Calculated properties

Crystal & Space group & expt. & Theory & Result \\
\hline
orthorhombic BaSi & Cmcm, no. 63 & volume = 30.97 Å³/atom (diffraction) & optB86b-vdW & atomic volume 31 Å3/atom \\
orthorhombic Mg3Pd4Au & Cmmm, no. 65 & - & r²SCAN & magnetic moment 0.0 μB per atom \\
InCrF6 & R-3 & - & Boltzmann equation in the hybrid HSE06 & off-diagonal share of the lattice thermal conductivity at room temperature in an HSE06 BTE calculation 7.10 %; mode-averaged relative phonon linewidth ⟨Γ/ω⟩ (HSE06 + BTE, 300 K) 2.95 % \\
orthorhombic Al5Sb3Te3(100) slab & Pmm2, no. 25 & - & r²SCAN & surface energy σ 0.5 J/m2 \\
rhombohedral Sr8Bi10O27 & R-3, no. 148 & - & r²SCAN with the gap of HSE06, with independent particles & thin-film extinction coefficient (k) at λ = 248 nm 0.87; thin-film refractive index (n) at λ = 248 nm 2.13 \\
monoclinic Cs2Th3Te6 & C2/m, no. 12 & - & r²SCAN+rVV10 & density 6.06 g/cm3; decomposition energy (negative if stable) 40 meV/atom; cohesive energy per atom 4.61 eV per atom; density of states at the Fermi level 0.64 per eV per atom \\
rhombohedral YBiO3 & R3c, no. 161 & YBiO3 (defective fluorite-type cubic, Fm-3m): smallest direct gap = 3.6 eV (film, spectroscopic ellipsometry and optical transmission) & HSE & calculated band gap 4.1 eV \\
NbFeB & P-62m & - & r²SCAN & density 7.94 g/cm3; decomposition energy (negative if stable) 62 meV/atom; cohesive energy per atom 6.27 eV per atom; density of states at the Fermi level 0.40 per eV per atom \\
MoPt2 & Immm & - & linear response in PBEsol & total EPC strength 0.46 \\
orthorhombic Mg2CdO3 & Immm, no. 71 & - & r²SCAN0 & static ε_r 17 \\
ZrS5 & Cmcm & - & r²SCAN, with independent particles & thin-film extinction coefficient (k) at λ = 365 nm 1.43; thin-film refractive index (n) at λ = 365 nm 2.16 \\
C15 HfFe2 & Fd-3m, no. 227 & - & GGA-PBEsol & average current spin polarisation with electron–phonon scattering alone 11 %; maximum spin polarization of the phonon-limited current over all directions 11 %; unsigned mean current spin polarisation with phonon scattering alone 11 %; phonon contribution to the resistivity at room temperature along the best-conducting axis 19.90 μΩ cm \\
Y4Ga2O9 & P21/c & - & Boltzmann equation in r²SCAN & ratio of coherence conductivity κ_c to total lattice thermal conductivity κ_L at room temperature (BTE with the r2SCAN functional) 32.04 %; ⟨Γ/ω⟩ (phonon BTE, r2SCAN, 300 K) 3.76 %; r2SCAN direction-averaged lattice thermal conductivity κ_L at room temperature 2.17 W/m-K \\
Heusler ScPd2In & Fm-3m & - & r²SCAN & density 8.88 g/cm3; decomposition energy (negative if stable) -49 meV/atom; cohesive energy per atom 4.53 eV per atom; density of states at the Fermi level 0.48 per eV per atom \\
rhombohedral ZrNb3C4 & R-3m, no. 166 & - & DFT-LDA & TDDFT reflectance at 58.4 nm 28.8 %; TDDFT reflectance at 30.4 nm 4.69 %; absorption length at 58.4 nm (TDDFT) 7.8 nm; absorption length at 30.4 nm (TDDFT) 6.1 nm \\
orthorhombic Mg5Cd6 & Cmmm, no. 65 & - & r²SCAN, from the optical spectrum & intraband plasma energy ħω_p 6.55 eV \\